Calculated properties

According to GGA-PBEsol, RuCu2Al (Fm-3m) has a mean atomic volume of 12.5 Å³/atom.
At the r²SCAN level, alpha-alane (aluminum hydride) ((10-10) plane strained biaxially by +2%) shows a mean atomic volume of 8.6 Å³/atom. Experimentally, unstrained AlH3 (Pnnm) has a volume of 9.52 Å³/atom (293 K, diffraction).
According to PET-MAD-S 1.6 (machine-learned potential), W2RhAl5 (P4/mmm) has a mean atomic volume of 14.9 Å³/atom.
According to PET-MAD-S 1.6 (machine-learned potential), AlBP2 (R3m) (-0.8% [0001] uniaxial strain) has a mean atomic volume of 15.9 Å³/atom.
At the PET-OMAD-S (machine-learned potential) level, NbMo2B6 (R-3m) shows a mean atomic volume of 8.8 Å³/atom.
According to PET-OMAD-S (machine-learned potential), zinc blende gallium arsenide (F-43m) (external pressure of 2 GPa) has a mean atomic volume of 22.1 Å³/atom. As measured, GaAs (F-43m) at ambient pressure has a volume of 22.59 Å³/atom (diffraction).
According to LDA, RbSnAs (P63mc) has a mean atomic volume of 31.4 Å³/atom.
According to r²SCAN, HfSnO4 (I4_1/amd) has a mean atomic volume of 12.9 Å³/atom.